Computed values

Experimentally, bulk KBr (Fm-3m) has a band gap of 7.6 eV. According to r2SCAN, the (001) face of B1 KBr (thickness t = 13.1 Å) has a computed band gap of 5.12 eV.
Experimentally, bulk In2S3 (beta, tetragonal, I41/amd) has a band gap of 2.0 eV (single crystal, optical absorption). At the HSE06 level, the (100) face of In2S3 in No. 44 (thickness t = 11.8 Å) shows a computed band gap of 2.82 eV.
At the MGGAC level, Nb5Pt in No. 65 shows a computed band gap of 0.00 eV.
According to PBEsol, the (11-20) surface of HoTlS2 in R-3m (4.0 Å film) (remark: not the ground state) has a computed band gap of 0.50 eV.